First-principles data

Q: What does DFT-PBEsol give for Rb2KAsClF5 [No. 107]?
A: The mean electron effective mass is 1.96 electron masses.

Q: What does optB86b-vdW give for the neutral germanium self-interstitial in ordered Sn0.5Ge0.5S2 [No. 156] (24-atom supercell)?
A: The calculated gap between filled and empty levels is 0.000 eV.

Task: estimate the LAK result for aluminum incorporated on the germanium sublattice (site 1 of 2) in HfZrGe2O8 [No. 119] (1 out of 6).
Answer: largest spin moment on one atom 0.156 μB

Task: estimate the SevenNet-l3i5 (machine-learned potential) result for a neutral aluminum-on-arsenic antisite (next to 4 Al) in ordered Ga0.25Al0.75As [No. 38] (vs. pure elements, 32 atoms/cell).
Answer: formation energy 2.91 eV

Task: estimate the SevenNet-0 (machine-learned potential) result for HfO2 [P42/nmc].
Answer: volume 11.3 Å³ per atom
Experimentally, HfO2 (P21/c) has a volume of 11.53 Å³/atom (diffraction).

Task: estimate the MACE-MPA-0+D3(BJ) (machine-learned potential) result for Ga4AlP5 [I-4m2] (remark: without LO-TO splitting).
Answer: highest zone-center phonon frequency 446 cm⁻¹

Task: estimate the rigid-ion Morse (force field) result for Sr2ZrTiO6 [No. 225].
Answer: bulk modulus 173 GPa

Q: What does DFT-PBEsol give for germanium incorporated on the gallium sublattice (next to 4 Li, 1 Pd and 3 Pt) in Li4PtPdGa2 [No. 160] (1 out of 8)?
A: The density of states within about 0.4 eV of the Fermi level is 0.326 states/eV per atom.

Q: What does DFT (LDA) give for a β-Si3N4(0001) slab (7.3 Å thick film)?
A: The ionization potential is 6.19 eV.

Q: What does DFT-PBE give for Fe2Sc3InS8 [No. 166]?
A: The largest spin moment on one atom is 3.186 μB and the energy of mixing from FeIn2S4 and FeSc2S4 in the Fd-3m structure is 13.87 meV/atom.

Task: estimate the HSE06+D3(BJ) result for a sheet of InGaSe2 [P3m1] (1 layer) (remark: doubtful).
Answer: ionization potential 6.36 eV

Task: estimate the DFT-PBEsol result for ordered AlP0.2As0.8 [No. 44].
Answer: lowest optical phonon at the zone centre (negative if imaginary) 74.31 cm⁻¹

Q: What does PET-OMat-S (machine-learned potential) give for a NbAs(100) slab [No. 109] (6.9 Å thick film)?
A: The surface energy is 2.13 J/m².

Task: estimate the DFT-PBEsol result for a γ-TiCu(101) slab [No. 129] (8.3 Å thick film).
Answer: work function 4.35 eV

Q: What does DFT-PBEsol give for Ni2B [I4/mcm]?
A: The density of states within about 0.4 eV of the Fermi level is 0.641 states/eV per atom.

Task: estimate the PET-OMat-S (machine-learned potential) result for ordered ZnS0.8Se0.2 [No. 160].
Answer: lowest optical phonon at the zone centre (negative if imaginary) 43.80 cm⁻¹

Q: What does DFT-PBEsol give for a LaCN2Cl(010) slab [No. 11] (8.0 Å thick film)?
A: The ionization potential is 5.60 eV.

Q: What does DFT (LDA) give for In2AlGaAs3Sb [Pm]?
A: The formation energy is -0.21 eV per atom.

Q: What does LAK give for a rhombohedral GeTe(11-20) slab (10.4 Å thick film)?
A: The electron affinity is 4.03 eV.
When GeTe (R3m) is measured, the electron affinity is 4.2 eV (2e+20 carriers per cm³, from Al-Al2O3-GeTe junction, tunnelling).

Task: estimate the revTPSS result for beta-Sn3N4.
Answer: calculated gap between filled and empty levels 0.166 eV

Q: What does DFT-PBE give for sulfur incorporated on the oxygen sublattice (site 2 of 6) in ordered Ga1.5Al0.5O3 [No. 8] (1 out of 18)?
A: The substitution energy is 4.14 eV.

Q: What does TPSS give for a neutral carbon-on-nitrogen antisite (next to 5 Ta) in Ta5NbC3N3 [No. 44] (36-atom supercell)?
A: The density of states within about 0.4 eV of the Fermi level is 0.341 states/eV per atom.

Task: estimate the DFT-PBEsol result for a neutral tungsten-on-iridium antisite in WIrO6 [No. 123] (vs. pure elements, 32 atoms/cell).
Answer: formation energy -6.48 eV

Task: estimate the DFT-PBEsol result for an ordered In0.5Ga0.5N(11-20) slab [No. 156] (8.4 Å thick film).
Answer: calculated band gap 0.76 eV
Experimentally, In0.5Ga0.5N (alloy, wurtzite, P63mc) has a band gap of 1.75 eV (film, 295 K, optical absorption).

Task: estimate the DFT-PBE result for SiGe [Pmm2].
Answer: calculated widest gap near the Fermi level 0.528 eV and calculated gap between filled and empty levels 0.528 eV
In the lab, Si0.5Ge0.5 (alloy, amorphous) shows an optical gap of 1.43 eV (film, hydrogenated a-Si,Ge:H, about 50 at.% Ge, magnetron sputtered, Tauc plot).

Q: What does DFT-PBEsol give for a Sn4Ge3(001) slab [No. 12] (18.4 Å thick film)?
A: The work function is 4.24 eV.

Task: estimate the HSE06@PBE result for the (010) surface of Na2ZnGeO4 [C2221] (7.7 Å film).
Answer: ionization potential 6.20 eV

Q: What does DFT (LDA) give for a rocksalt HfN(110) slab [No. 225] (14.5 Å thick film) (remark: doubtful: it includes the strain energy of another functional's geometry)?
A: The surface energy is 3.37 J/m².

Q: What does DFT-r2SCAN give for zincblende Si0.5Sn0.5?
A: The bulk modulus is 64 GPa.

Task: estimate the MS2 result for a (110) thin film of BN (with a thickness of about 9 Å).
Answer: ionization potential 6.83 eV

Task: estimate the DFT-PBEsol result for BaLiAgGeSe4 [No. 82].
Answer: density 5.249 g/cm³, mean distance to the nearest neighbour 2.549 Å, lattice constant a 7.000 Å, lattice constant c 8.271 Å, mean distance from Ag to its 5 nearest neighbours 2.946 Å and mean distance from Li to its 5 nearest neighbours 2.890 Å

Task: estimate the DFT-PBE result for a VNiF(11-20) slab [No. 160] (6.6 Å thick film).
Answer: surface energy 1.24 J/m²